DFT results

[PET-OMat-S (machine-learned potential)] Ga2AlAsSb2 (space group P3m1): average volume per atom = 27.8 A^3/atom
[DFT (PBEsol)] Zr3Fe6Sn2C (space group No. 164): average volume per atom = 13.5 A^3/atom
[PET-OMAD-S (machine-learned potential)] chalcopyrite silver gallium disulfide, (001)-plane biaxial strain: +1%: average volume per atom = 21.1 A^3/atom [experiment: unstrained AgGaS2 (I-42d): volume = 21.30 Å³/atom (diffraction)]
[DFT (PBEsol)] Sr2ZrTiO6 (space group No. 225): average volume per atom = 12.9 A^3/atom
[DFT (PBE)] elemental rhodium (space group No. 225): average volume per atom = 14.0 A^3/atom [experiment: volume = 13.75 Å³/atom (diffraction)]
[optB88-vdW] CdI2-type magnesium diiodide, (0001)-plane biaxial strain: -1.6%: average volume per atom = 34.4 A^3/atom [experiment: unstrained MgI2 (P-3m1): volume = 34.18 Å³/atom (150 K, diffraction)]
[PET-OMAD-S+D3(BJ) (machine-learned potential)] Bi2SbTe3 (space group P3m1): average volume per atom = 30.8 A^3/atom
[GFN1-xTB (tight binding)] NbWS4 (space group No. 8), (100)-plane biaxial strain: +1%: average volume per atom = 16.6 A^3/atom
[r2SCAN meta-GGA] Pb2HfTiO6 (space group No. 225), under uniaxial strain of -2.4% in the [110] direction: average volume per atom = 12.9 A^3/atom
[DFT-LDA] ScInAl2N4 (space group No. 82), (001)-plane biaxial strain: -1%: average volume per atom = 12.1 A^3/atom
[PET-MAD-S 1.6 (machine-learned potential)] TaVS5 (space group I4mm): average volume per atom = 31.6 A^3/atom
[PET-OMat-S (machine-learned potential)] BaSrZr2O6 (space group No. 123), under 6 GPa pressure: average volume per atom = 14.3 A^3/atom
[DFT (PBEsol)] MgAg2SiTe4 (space group No. 40): average volume per atom = 30.5 A^3/atom
[SevenNet-0 (machine-learned potential)] fcc Ir (space group Fm-3m): average volume per atom = 14.6 A^3/atom [experiment: volume = 14.15 Å³/atom (diffraction)]
[PET-OMat-S (machine-learned potential)] InAl2Sb3 (space group P3m1): average volume per atom = 32.3 A^3/atom
[rev-vdW-DF2] Nb2CuAl (space group No. 47), (001)-plane biaxial strain: +2%: average volume per atom = 16.3 A^3/atom